Computed values

[HSE03] Ti6CoZn (I4/mmm, #139): electronic DOS in a window of about ±0.2 eV centered on the Fermi energy = 0.687 states/eV per atom, degree of spin polarisation around EF = 4.03 %, largest atomic spin magnetic moment = 1.798 μB
[HSE06+D3] C8H4As2 (P21/c, #14): atomic volume = 16 Å³ per atom
[DFT (r2SCAN)] In2Al4P3Sb3 (P3m1), -1% biaxial strain in the (0001) plane: unit cell dimension a = 4.167 Å, length of lattice vector c = 20.84 Å, density = 4.217 g cm⁻³, average nearest-neighbor distance = 2.490 Å, min. Al–1NN distance = 2.355 Å, longest Al–X distance (X = first-shell neighbor) = 2.661 Å
[r2SCAN+SOC] Y3RuZn3Ge2 (P-62m): electronic DOS in a window of about ±0.2 eV centered on the Fermi energy = 0.452 states/eV per atom
[DFT (PBEsol)] AgBiTe2 (P4/mmm, #123): atomic volume = 28 Å³ per atom; vs experiment: AgBiTe2 (P-3m1): volume = 29.89 Å³/atom (diffraction)
[DFT (PBEsol)] MnN (I4/mmm, #139), biaxial ε∥ = +2%, (100) plane: net spin moment = 0.0 μB per atom
[DFT (r2SCAN)] Ge3Si (P21/m, #11): softest optical mode frequency at q = 0 (negative if unstable) = 60.51 1/cm
[PET-OMat-S (machine-learned potential)] L12 FePd3 (Pm-3m), -0.8% uniaxial strain along [110]: strain energy = 0.539 meV atom⁻¹, axial stress under uniaxial loading (tensile positive) = -1.499 GPa
[SevenNet-0 (machine-learned potential)] VIr2 (Cmcm, #63) (remark: without LO-TO splitting): highest Γ-point phonon frequency = 251 1/cm
[DFT (r2SCAN)] VCr4Mo2 (R-3m, #166): unit cell dimension a = 4.172 Å, length of lattice vector c = 17.89 Å, density = 8.327 g cm⁻³, average nearest-neighbor distance = 2.525 Å
[hybrid DFT (HSE06)] CsHgCoH6 (P312, #149), at 3 gigapascals: computed VBM–CBM gap = 2.9 eV
[hybrid DFT (HSE06)] NaCuCdS2 (P3m1, #156), at 3 gigapascals: unit cell dimension a = 3.943 Å, length of lattice vector c = 7.136 Å, density = 4.546 g cm⁻³, average nearest-neighbor distance = 2.489 Å, min. Cd–1NN distance = 2.509 Å, longest Cd–X distance (X = first-shell neighbor) = 2.537 Å